Compound	Symmetry	System	Method	Result	expt.
Cu₃RhHf₂	P4mm, no. 99	at a pressure of 8 GPa	r2SCAN+rVV10	mean density of states in a window of roughly ±0.2 eV centred on EF 0.458 states/eV per atom	-
In₂AgNiPd	P3m1, no. 156	at a pressure of 12 GPa	r2SCAN	mean density of states in a window of roughly ±0.2 eV centred on EF 0.485 states/eV per atom; orientationally averaged unscreened plasma frequency 6.758 eV; free-carrier plasma energy in the ab plane 7.074 eV; intraband plasma frequency ωp (E ∥ c) 6.076 eV; directionally averaged resistivity–mean free path product 8.793 10⁻¹⁶ Ω m²; ρλ figure of merit for basal-plane transport 8.437 10⁻¹⁶ Ω m²	-
AgCuCdPbSe4	I-4	-	PBEsol	mean density of states in a window of roughly ±0.2 eV centred on EF 0.263 states/eV per atom; Voigt–Reuss–Hill shear modulus 14.33 GPa; Young's modulus (Voigt–Reuss–Hill average) 39.54 GPa; c11 67.29 GPa; c12 50.52 GPa; c13 49.04 GPa	-
Ca2InGaN2	P4mm	at 3 GPa	HISS	mean density of states in a window of roughly ±0.2 eV centred on EF 0.097 states/eV per atom	-
Sc₂S	P3̄m1, no. 164	-	r2SCAN	mean density of states in a window of roughly ±0.2 eV centred on EF 1.002 states/eV per atom; average vF 2.328 10⁵ m/s; orientationally averaged unscreened plasma frequency 2.951 eV; free-carrier plasma energy in the ab plane 2.850 eV; intraband plasma frequency ωp (E ∥ c) 3.145 eV; directionally averaged resistivity–mean free path product 15.93 10⁻¹⁶ Ω m²	-
In₄Au₂Ni	R3̄m, no. 166	same cell size and shape as PdAu₂In₄	AM05	mean density of states in a window of roughly ±0.2 eV centred on EF 0.434 states/eV per atom	-
WZrN	Imma, no. 74	same cell size and shape as TiWN	optB88-vdW	mean density of states in a window of roughly ±0.2 eV centred on EF 0.375 states/eV per atom	-
GaZn₃Sc₄	R3̄m, no. 166	-	LDA	mean density of states in a window of roughly ±0.2 eV centred on EF 0.878 states/eV per atom	-
L12-ordered PtFe₃	-	ε_biax = -3% in the (111) plane	PBEsol	mean density of states in a window of roughly ±0.2 eV centred on EF 1.324 states/eV per atom; average vF 2.888 10⁵ m/s; spin polarization near the Fermi level -11.62 %; highest spin magnetic moment among all atomic sites 2.454 μ_B; strain energy per atom 27.05 meV atom⁻¹; direction-averaged in-plane stress σip (positive for tension) -12.66 GPa	unstrained PtFe3 (Pm-3m): ordered moment 2.7 μB (for Fe)
Ni₃Ba	R3̄m, no. 166	uniaxial strain ∥ [0001]: -2%	r2SCAN+rVV10	mean density of states in a window of roughly ±0.2 eV centred on EF 0.781 states/eV per atom; average vF 3.211 10⁵ m/s; strain energy per atom 3.034 meV atom⁻¹; uniaxial stress σ (positive in tension) -2.627 GPa	-
WTaCu2	P-6m2	-	r2SCAN+SOC	mean density of states in a window of roughly ±0.2 eV centred on EF 0.663 states/eV per atom; average vF 4.426 10⁵ m/s	-
Sc₂Te	I4/mmm, no. 139	-	LDA	mean density of states in a window of roughly ±0.2 eV centred on EF 0.907 states/eV per atom	-
ordered GdP₀.₇₅Sb₀.₂₅	Cmmm, no. 65	-	PBEsol+SOC	mean density of states in a window of roughly ±0.2 eV centred on EF 0.131 states/eV per atom; highest spin magnetic moment among all atomic sites 6.753 μ_B; largest single-atom μ_orb (magnitude) 0.033 μ_B	-
La₂Pd₂PBiO₂	P4mm, no. 99	at a pressure of 10 GPa	r2SCAN	mean density of states in a window of roughly ±0.2 eV centred on EF 0.396 states/eV per atom	-
YNi2	Fd-3m	-	LDA (VWN)	mean density of states in a window of roughly ±0.2 eV centred on EF 0.512 states/eV per atom	-
Cu₄TiAgPt₄	Pmmm, no. 47	at a pressure of 10 GPa	HSE06	mean density of states in a window of roughly ±0.2 eV centred on EF 0.304 states/eV per atom	-
GaPt₂Hf	P6₃/mmc, no. 194	ε_biax = +0.75% in the (112̄0) plane	HISS	mean density of states in a window of roughly ±0.2 eV centred on EF 0.263 states/eV per atom; strain energy per atom 1.986 meV atom⁻¹; direction-averaged in-plane stress σip (positive for tension) 2.534 GPa	-
CuHgSe₂	P3m1, no. 156	-	TASK	mean density of states in a window of roughly ±0.2 eV centred on EF 0.576 states/eV per atom	-
Si₃CGe₂	I4̄m2, no. 119	-	r2SCAN+rVV10+SOC	mean density of states in a window of roughly ±0.2 eV centred on EF 0.042 states/eV per atom	-
RuTiBaAs₂	I4̄m2, no. 119	-	mBEEF	mean density of states in a window of roughly ±0.2 eV centred on EF 0.491 states/eV per atom	-
Ga₂PdPt₃Y₂	P3m1, no. 156	-	TM	mean density of states in a window of roughly ±0.2 eV centred on EF 0.519 states/eV per atom	-
Pd₃Pt₂	I4/mmm, no. 139	ε_biax = +0.5% in the (110) plane	r2SCAN-L	mean density of states in a window of roughly ±0.2 eV centred on EF 2.015 states/eV per atom; strain energy per atom 0.333 meV atom⁻¹; direction-averaged in-plane stress σip (positive for tension) 0.708 GPa	-
Ca2Si3	Immm	-	SOGGA	mean density of states in a window of roughly ±0.2 eV centred on EF 0.473 states/eV per atom	-
AgAuCaLa	F4̄3m, no. 216	-	r2SCAN	mean density of states in a window of roughly ±0.2 eV centred on EF 0.710 states/eV per atom; average vF 4.756 10⁵ m/s; orientationally averaged unscreened plasma frequency 4.590 eV; directionally averaged resistivity–mean free path product 12.94 10⁻¹⁶ Ω m²	-